Computed values

r2SCAN+rVV10 run on YZn(111) grown on titanium digermanide (010) finished: work of separation = 2.81 J/m², shortest distance across = 2.84 Å, contact potential = -2.09 eV
r2SCAN+rVV10 run on Cmcm Ta3N5(110) on Cmc21 Bi2SiO5(100) finished: shortest distance across = 2.03 Å, interface dipole = 0.597 eV
r2SCAN+rVV10 run on bilayer with hafnium diselenide on top of molybdenum disulfide finished: binding energy = 15.7 meV/Å², spacing = 3.41 Å, interface dipole = 0.00195 eV
r2SCAN+rVV10 with HSE06 band edges run on titanium carbide (100) on an IGZO(11-20) substrate (remark: this method failed a lab check: a barrier's change between two metals on one substrate) finished: electron barrier = 0.566 eV, hole barrier = 2.42 eV
DD-RSH-CAM with spin-orbit coupling run on ZnH8C6O4 (space group P-1) finished: calculated band gap = 9.72 eV
r2SCAN+rVV10 run on Ti2AlC(0001) grown on Mn2Au(110) finished: shortest distance across = 2.60 Å
r2SCAN+rVV10 with HSE06 band edges run on film of SmSF(001) on tin telluride (100) (remark: 4f levels left out) finished: valence offset (film less substrate) = -2.59 eV, conduction offset (film less substrate) = -0.806 eV
r2SCAN+rVV10 with HSE06 band edges run on Fm-3m TiN(100) on Fm-3m LiBr(100) (remark: this method failed a lab check: a barrier's change between two metals on one substrate) finished: electron barrier = 2.22 eV, hole barrier = 3.91 eV
r2SCAN+rVV10 with HSE06 band edges run on bilayer with HfSeS on top of PtSTe finished: electron barrier from the lower sheet into the upper = -0.858 eV
r2SCAN+rVV10 with HSE06 band edges run on film of RbO(011) on tetragonal zirconia(100) finished: valence offset (film less substrate) = 1.49 eV, conduction offset (film less substrate) = -0.701 eV
HSE06 + SOC run on germanium–GaAs0.125P0.625Sb0.25 heterointerface, coherently strained to (110)-oriented GaAs (remark: this method failed a lab check: barrier for electrons) finished: electron barrier from the first layer into the second = 0.356 eV
r2SCAN+rVV10 with HSE06 band edges run on film of CsS(011) on zirconium disulfide (0001) finished: valence offset (film less substrate) = 0.969 eV, conduction offset (film less substrate) = 2.00 eV
r2SCAN+rVV10 with HSE06 band edges run on film of GST124(0001) on strontium metasilicate (10-1) finished: valence offset (film less substrate) = 3.50 eV, conduction offset (film less substrate) = -2.73 eV
r2SCAN+rVV10 run on bilayer La2PBr2 finished: work of separation = 0.204 J/m², shear stiffness = 10.1 GPa/nm, gap between the layers' outermost nuclei = 3.05 Å
r2SCAN+rVV10 with HSE06 band edges run on film of tin dioxide (110) on lutetium orthovanadate (100) finished: valence offset (film less substrate) = 0.311 eV, conduction offset (film less substrate) = -1.26 eV
r2SCAN meta-GGA run on D03 triiron silicide finished: volume = 11.1 Å³/atom; vs measured: volume = 11.24 Å³/atom (diffraction)